First-principles data

Within HSE06, the point defect Bi_Se in Ag3TeSe3Br (R3m) (1 in 12) is found to have a computed maximum bandgap in the neighbourhood of the Fermi energy of 1.175 eV, a computed occupied-unoccupied gap of 1.175 eV, a M_tot per cell of 1 μB and a largest on-site spin moment of 0.371 μB. Within PBEsol, SrRu4Sb12 (Im-3) is found to have a near-Fermi-level density of states (DOS, window half-width ≈ 0.4 eV) of 0.638 states/eV per atom. Within optB86b-vdW, a (001) film of TiNiCu2 (about 10 Å thick ({001} on the underlying tetragonal axes)) is found to have a WF of 4.88 eV. Within SCAN+rVV10, the point defect Se_P (site 3 of 3) in In6P5As (P-4m2) (1 in 10) is found to have a computed maximum bandgap in the neighbourhood of the Fermi energy of 0.513 eV and a computed occupied-unoccupied gap of 0.000 eV. PtAg(010) surface (Pmmn) (4.7 Å film) was studied in HSEsol+SOC, where its near-Fermi-level density of states (DOS, window half-width ≈ 0.2 eV) equals 0.386 states/eV per atom. The point defect N_i⁰ in CaMg4Ag2 (P4_2/mnm) (28-atom cell, from the pure elements) was studied in optPBE-vdW (remark: doubtful: it includes the strain energy of another functional's geometry), where its energy of formation equals -0.54 eV. Within PBEsol, the (11-20) surface of InAlAsSb (R3m) (8.6 Å film) is found to have a valence band maximum below the vacuum level of 4.89 eV. Within HSE06, the (010) surface of CsRb4F5 (C2/m) (4.0 Å film) is found to have a computed VBM–CBM gap of 6.16 eV. The point defect Cu_Mn (8-fold site) in Mn3Al4 (I4/mmm) (1 in 15) was studied in r2SCAN, where its largest on-site spin moment equals 3.491 μB. Pb substituting for Bi (site 3 of 3) in BiTeO4 (P1) (1 in 8) was studied in PBEsol (remark: doubtful), where its substitutional energy equals 1.42 eV. sodium hexafluorostannate (Na2SnF6) (P4_2/mnm) was studied in HSE06, where its computed maximum bandgap in the neighbourhood of the Fermi energy equals 7.580 eV and its computed occupied-unoccupied gap equals 7.580 eV. Within HISS, Pb5SSe3Te(100) surface (I4mm) (8.7 Å film) is found to have an EA of 3.47 eV. Within mBEEF, lithium orthotantalate (Li3TaO4) (C2/m) is found to have a computed VBM–CBM gap of 3.21 eV. Measurements on Li3TaO4 (alloy, Fm-3m) find a band gap of 4.65 eV. Within SCAN, LaAu (Pnma) (remark: doubtful: it includes the strain energy of another functional's geometry) is found to have an E_f of -1.06 eV per atom. Within HSE06, UIr2Si2(100) surface (P4/nmm) (6.1 Å film) (remark: not the ground state) is found to have a WF of 4.25 eV. The point defect Mg_Nb in D022 niobium trialuminide (I4/mmm) (1 in 9) was studied in MS0 (remark: doubtful: it includes the strain energy of another functional's geometry), where its substitutional energy equals 2.64 eV. Within optB88-vdW, FeCoNi2(11-20) surface (P-3m1) (7.4 Å film) is found to have a near-Fermi-level density of states (DOS, window half-width ≈ 0.2 eV) of 1.231 states/eV per atom, a spin polarization around the Fermi energy of -77.03 % and a largest on-site spin moment of 3.048 μB. Within PET-OMat-S+D3(BJ) (machine-learned potential), Ge substituting for Al in AlF3 (Pm-3m) (1 in 16) is found to have a substitutional energy of 6.85 eV. Within PBEsol+DMFT, Fe3Al2 (Fdd2) is found to have a largest lasting magnetic moment of any d shell in the paramagnetic regime of 1.310 μB, a largest unscreened (instantaneous) d-shell local moment of 2.091 μB and a quasiparticle mass renormalization of 2.945. The (100) surface of Rb4OBr2 (I4/mmm) (8.1 Å film) was studied in PBEsol+D3, where its valence band maximum below the vacuum level equals 1.86 eV. CuAgB2Se4 (I-4) was studied in MACE-MPA-0 (machine-learned potential), where its Hill shear modulus equals 24.96 GPa, its Young's modulus (Voigt–Reuss–Hill average) equals 67.92 GPa, its highest Γ-point phonon frequency of the simulation cell equals 502.2 cm^-1, its Poisson's ratio (Voigt–Reuss–Hill average) equals 0.360, its polycrystalline P-wave velocity equals 4.488 km/s and its transverse acoustic velocity v_T in polycrystalline form equals 2.097 km/s. The (010) surface of In4GaTe5 (Immm) (6.1 Å film) was studied in PBEsol, where its surface energy γ equals 0.17 J/m². Ge3Si(010) surface (Pmm2) (6.5 Å film, hydrogen-capped) was studied in r2SCAN, where its valence band maximum below the vacuum level equals 4.64 eV. Within r2SCAN, a neutral H interstitial in Hf3PdNiAuAl3 (P3) (27-atom cell, from the pure elements) is found to have an energy of formation of 0.10 eV.